DFT results

We ran GGA-PBEsol on a (11-20)-oriented surface of Hf$_{2}$CSe (R3m) (8.4 Å thick film) and found that its mean density of states in a window of roughly ±0.2 eV centred on E$_{F}$ is 0.437 states/eV per atom.
We ran GGA-PBEsol on the (11-20) surface of La2YSc (R3m) (5.3 Å film) and found that its mean density of states in a window of roughly ±0.2 eV centred on E$_{F}$ is 1.950 states/eV per atom.
We ran PBEsol+DMFT on KV3Sb5 (P6/mmm) and found that its largest persistent d-electron local moment in the paramagnet is 0.321 Bohr magnetons and its largest instantaneous d-electron local moment is 1.909 Bohr magnetons.
When the Sr$_{\mathrm{Ca}}$ defect in Ca$_{2}$PdAl$_{3}$ (P6$_{3}$/mmc) (1 in every 12 substituted) is calculated with HSE06, the mean density of states in a window of roughly ±0.4 eV centred on E$_{F}$ is 0.327 states/eV per atom.
When WRb2Br6 (Fm-3m, No. 225) is calculated with GGA-PBEsol, the average volume per atom is 31 Å³ per atom. As measured, it has a volume of 32.06 Å³/atom (diffraction).
We ran GGA-PBEsol on the (110) surface of Ru2CoCuAl2 (P4/mmm) (4.1 Å film) and found that its mean density of states in a window of roughly ±0.2 eV centred on E$_{F}$ is 1.230 states/eV per atom, its spin polarization P close to the Fermi level is -33.30 % and its largest atomic spin magnetic moment is 0.989 Bohr magnetons.
We ran HSE06 on the Sc$_{\mathrm{Nb}}$ defect in WC-type niobium mononitride (1 in every 18 substituted) and found that its mean density of states in a window of roughly ±0.4 eV centred on E$_{F}$ is 0.213 states/eV per atom.
We ran PET-OMAD-S (machine-learned potential) on Ga$_{2}$Al$_{2}$B$_{2}$AsP$_{5}$ (C2) and found that its average volume per atom is 17 Å³ per atom.